Computed values

Q: What does mBJ give for InAlSb2 in P-4m2 (+1% uniaxial strain along [100], other dimensions held)?
A: The direction-averaged hole mass mh (harmonic mean) is 0.159 m₀.

Q: What does GGA-PBEsol give for Ti2NbRu3 in P4/mmm?
A: The product of resistivity and electron mean free path along the c direction is 24.96 10⁻¹⁶ Ω m².

Q: What does GGA-PBEsol give for K2NiF4-type strontium orthotitanate (at 10 GPa)?
A: The average volume per atom is 12.6 Å³ per atom.
Experimentally, Sr2TiO4 (I4/mmm) at ambient pressure has a volume of 13.58 Å³/atom (diffraction).

Task: estimate the r²SCAN result for Zn2Sn2GeO8 in C2/m.
Answer: average volume per atom 12.4 Å³ per atom

Task: estimate the HSE06@PBE result for tetragonal Na3Cl2Br in I4/mmm (under biaxial strain of +3% in the (110) plane).
Answer: calculated minimum direct energy gap 5.689 eV

Q: What does r²SCAN give for hexagonal Au2Bi in P6_3/mmc?
A: The average volume per atom is 22.0 Å³ per atom.
In the lab, Au2Bi (Fd-3m) shows a volume of 20.87 Å³/atom (diffraction).

Task: estimate the HSE06@PBE result for orthorhombic MgCd4Te5 in Imm2.
Answer: calculated minimum direct energy gap 1.569 eV

Task: estimate the LDA result for orthorhombic Fe3Co2 in Fmmm (under biaxial strain of +1.5% in the (001) plane).
Answer: net magnetization 2.11 μB per atom

Q: What does MACE-MPA-0 (machine-learned potential) give for orthorhombic Al3As2Sb in Imm2 (remark: without LO-TO splitting)?
A: The maximum zone-center phonon frequency (no LO-TO splitting) is 325 1/cm.

Q: What does LDA give for tetragonal HgInGaTe4 in I-4?
A: The calculated VBM–CBM gap is 0.46 eV.

Q: What does GGA-PBE give for Sr2HfNbO6 in P4/mmm?
A: The average volume per atom is 13.8 Å³ per atom.

Q: What does GGA-PBEsol give for monoclinic TiSiSb2O in Cm?
A: The average volume per atom is 20.8 Å³ per atom.

Q: What does r²SCAN+SOC give for tetragonal PtGeSeTe in P4/mmm (remark: doubtful)?
A: The D(E) averaged from about 0.2 eV below to about 0.2 eV above EF is 0.368 states/eV per atom.

Task: estimate the GGA-PBE result for a two-dimensional (2D) nanosheet of MoReS4.
Answer: workfunction 4.48 eV

Q: What does MS2 give for hexagonal HfV in P-6m2?
A: The average volume per atom is 18.2 Å³ per atom.

Q: What does PBE+D3(BJ) give for β-GaS in P63/mmc?
A: The calculated minimum direct energy gap is 1.590 eV.
In experiments on it, the smallest direct gap is 3.05 eV (hexagonal).

Q: What does LDA give for tetragonal Mo2Ti3N5 in I4/mmm?
A: The D(E) averaged from about 0.2 eV below to about 0.2 eV above EF is 0.527 states/eV per atom.

Q: What does GGA-PBE give for rhombohedral PbSi4C5 in R3m?
A: The softest optical mode frequency at q = 0 (negative if unstable) is 79.65 1/cm.

Task: estimate the MACE-MPA-0 (machine-learned potential) result for trigonal CdHgSTe in P3m1 (under uniaxial strain of +2.4% in the [0001] direction).
Answer: average volume per atom 32.0 Å³ per atom

Task: estimate the revPBE+D3(BJ) result for rocksalt indium antimonide.
Answer: calculated VBM–CBM gap 0.00 eV
In the lab, InSb (zincblende, F-43m) shows a band gap of 0.17 eV (300 K).

Task: estimate the PET-MAD-S 1.6+D3(BJ) (machine-learned potential) result for monoclinic aluminum chloride in C2/m (under biaxial strain of +2.4% in the (001) plane).
Answer: strain energy 8.001 meV atom⁻¹ and average in-plane normal stress (+ tensile, − compressive) 2.339 GPa

Q: What does GGA-PBE give for orthorhombic Ba2SrTi3O9 in Cmmm (at 16 GPa)?
A: The calculated VBM–CBM gap is 1.92 eV.

Task: estimate the GGA-PBEsol result for trigonal potassium hexafluorogermanate (under uniaxial strain of +1.5% in the [0001] direction).
Answer: average volume per atom 14.3 Å³ per atom
As measured, unstrained K2GeF6 (P-3m1) has a volume of 14.13 Å³/atom (diffraction).

Task: estimate the GGA-PBE result for a two-dimensional (2D) nanosheet of gallium telluride.
Answer: calculated VBM–CBM gap 1.41 eV